| Compound | Space group | System | Method | Remark | Highest zone-center phonon frequency [cm⁻¹] | expt. |
|---|---|---|---|---|---|---|
| Sn7C | Pmm2 | -0.75% uniaxial strain along [001] | DFT-r2SCAN | without LO-TO splitting | 501 | - |
| TiZn2Si | P4/mmm | -2% biaxial strain in the (001) plane | MACE-MPA-0 (machine-learned potential) | without LO-TO splitting | 339 | - |
| NbZrSnSe6 | R3 | - | rVV10 | without LO-TO splitting | 229 | - |
| Zr2TiNbN4 | I4/mmm | - | SevenNet-0 (machine-learned potential) | without LO-TO splitting | 437 | - |
| KAuSe2 | P4/mbm | -1% biaxial strain in the (100) plane | BEEF-vdW | without LO-TO splitting | 210 | unstrained KAuSe2 (P4/mbm): highest zone-centre phonon 231 cm⁻¹ (far-infrared absorption) |
| CdZnIn4O8 | R3m | +1.6% biaxial strain in the (0001) plane, other dimensions held | MACE-MPA-0 (machine-learned potential) | without LO-TO splitting | 564 | - |
| MgZnS2 | Pmc2_1 | - | DFT-r2SCAN | without LO-TO splitting | 356 | - |
| CdZn4Se4Te | R3m | at 2 GPa | CHGNet 0.3.0 (machine-learned potential) | without LO-TO splitting | 190 | - |
| TaWRu3Co3 | P4mm | - | SevenNet-0 (machine-learned potential) | without LO-TO splitting | 234 | - |
| Ca2IrRhN2 | Pmmm | on the lattice of Sr2IrRhN2 | PET-OMat-S (machine-learned potential) | without LO-TO splitting | 837 | - |
| V2MoRu | Fm-3m | - | PET-OMat-S (machine-learned potential) | without LO-TO splitting | 243 | - |
| CsZnBiF6 | P312 | -1.5% biaxial strain in the (10-10) plane, other dimensions held | DFT-r2SCAN | without LO-TO splitting | 442 | - |